Benchmark for Na3MoO3F3 (R3)

### Lattice constant c
| source | value | notes |
|---|---|---|
| lab | 14.546 Å | diffraction |
| PBEsol | 14.61 Å | calculated |
| HSE06 | 14.71 Å | calculated |
| r2SCAN | 14.54 Å | calculated |

### Volume
| source | value | notes |
|---|---|---|
| lab | 13.31 Å³/atom | diffraction |
| PBE | 13.91 Å³/atom | calculated |
| HSE06 | 13.44 Å³/atom | calculated |
| PBEsol0 | 13 Å³/atom | calculated |
| CHGNet 0.3.0 (machine-learned potential) | 13.97 Å³/atom | calculated |
| vdW-DF3-opt1 | 13.02 Å³/atom | calculated |
| r2SCAN | 13.12 Å³/atom | calculated |
| LDA | 12.24 Å³/atom | calculated |
| PET-OMat-S (machine-learned potential) | 13.86 Å³/atom | calculated |
| r2SCAN+rVV10 | 12.88 Å³/atom | calculated |
| MACE-MPA-0 (machine-learned potential) | 14.19 Å³/atom | calculated |
| PBEsol | 13.29 Å³/atom | calculated |

### Lattice constant a
| source | value | notes |
|---|---|---|
| lab | 5.631 Å | diffraction |
| HSE06 | 5.62 Å | calculated |
| PBEsol | 5.626 Å | calculated |
| r2SCAN | 5.591 Å | calculated |